According to r²SCAN, Ni3Zn [Pm-3m] has a density of 9.10 g/cm³, a cohesive energy of 3.96 eV/atom and a states at Fermi level of 0.622 per eV per atom. At the an optimally tuned hybrid (PBE-based) level, ScH2I [Pcca] shows a tuned share of exact exchange at short range of 27.3 % and a spread of the Wannier function that it's tuned on of 1.68 Å². At the r²SCAN level, the (0001) surface plane of Ga₂Ni₃Zr [P6₃/mmc] shows an adsorption energy of H by r2SCAN of -0.29 eV. According to r²SCAN, PdMo₂B₂ [Pmmn] has a shear modulus of 136 GPa and a Young's modulus of 349 GPa. According to the study of doping limits (r²SCAN+rVV10, against HSE06's band edges), P2Te3 [P21/c] has a p-type doping limit above the valence-band top of 0.42 eV and a n-type doping limit below the conduction-band bottom of 0.31 eV. At the r²SCAN level, Ti₄NiS₈ [F4̄3m] shows a formation energy of -1.41 eV/atom. At the r²SCANh level, TaTi₂P₆TeO₂₄ [R3] shows a volume of 13.5 Å³/atom. According to r²SCAN, Li3Zr12O8N8 [P2/m] has a magnetic moment of 0.00 μB/atom. According to r²SCAN+D4, the (0001) surface plane of Bi₃Te₂Se [P3̄m1] has a surface energy of 0.12 J/m2. At the r²SCAN+D4 level, TaF4 [I4/mmm] shows a formation energy of -3.24 eV/atom. At the r²SCAN level, Sr3Y8CuF32 [P1] (remark: the magnetic order is undecided) shows a largest atomic moment of 0.78 μB, a magnetisation of 0.02 T and a lead of parallel spins over the best other order of 0.0 meV per magnetic atom. According to r²SCAN, the (100) surface plane of Sr₃B₂N₄ [Pm3̄m] (remark: may be polar) has a surface energy of 1.10 J/m2. At the r²SCAN level, NiCoWTaB₂ [Pmn2₁] shows a bulk modulus of 322 GPa. At the r²SCAN+rVV10 level, W₃TeSe₅ [P6̄2m] shows a shear modulus of 36 GPa and a Young's modulus of 86 GPa. According to HSE06, V₂CaO₄ [I4₁/amd] has a computed band gap of 2.57 eV. In experiments on V2CaO4 (calcium ferrite type, Pnma), the optical gap is 0.07 eV (polycrystal, optical conductivity). At the r²SCAN level, Sb₁₂SiO₂₀ [I23] shows a formation energy of -1.48 eV/atom. According to r²SCAN, the (011̄2) surface plane of V₄Ta₂O₉ [P3̄c1] has an adsorption energy of whole H2 in r2SCAN of -0.37 eV. According to r²SCAN, BiSn₂Pt₃Hf₂Lu [Cmc2₁] has a formation energy of -0.84 eV/atom. According to r²SCAN+U, manganese(II) oxide [P6₃/mmc] has a computed band gap of 1.22 eV. Measurements on MnO (Fm-3m) find a band gap of 4.1 eV (powder, O K-edge x-ray emission and absorption). At the r²SCAN level, the (010) surface plane of Al₉Ir₃Y₂ [Cmcm] shows a surface energy of 1.72 J/m2. According to r²SCAN, AsTeS2 [P1] has an electronic permittivity by r2SCAN of 7.81. At the r²SCAN level, TiMgK₂O₄ [I4̄] shows a hole self-trapping energy of 0.65 eV and a depth of the self-trapped hole's level of 1.82 eV. At the HSE06, as a correction to r²SCAN+rVV10 level, the (100) surface plane of Mg₃K₄Rb₂Si₃Te₆Se₆ [P4̄2₁m] shows an ionisation energy by HSE06 of 5.84 eV and an electron affinity by HSE06 at the most stable face of 3.60 eV. According to r²SCAN, Mo₂Ti₂GeC₃ [P6₃/mmc] has a density of 7.16 g/cm³, a cohesive energy of 6.48 eV/atom and a states at Fermi level of 0.443 per eV per atom.